{"formula": "BiCdBaF", "sg": "P4/nmm", "xc": "DFT (PBE)", "remark": "without LO-TO splitting", "maximum zone-center phonon frequency (no LO-TO splitting) [1/cm]": 197}
{"formula": "Al2AsSb", "sg": "P-4m2", "xc": "DFT-LDA", "remark": "without LO-TO splitting", "maximum zone-center phonon frequency (no LO-TO splitting) [1/cm]": 367}
{"formula": "Na2YTe2F", "sg": "Cmmm", "xc": "WC", "remark": "without LO-TO splitting", "maximum zone-center phonon frequency (no LO-TO splitting) [1/cm]": 327}
{"formula": "anatase TiO2", "sg": "I4_1/amd", "case": "at 4 GPa", "experimental value": "TiO2 (anatase, I41/amd) at ambient pressure: highest zone-centre phonon = 639 cm⁻¹ (powder, Raman)", "xc": "DFT (PBE)", "remark": "without LO-TO splitting", "maximum zone-center phonon frequency (no LO-TO splitting) [1/cm]": 618}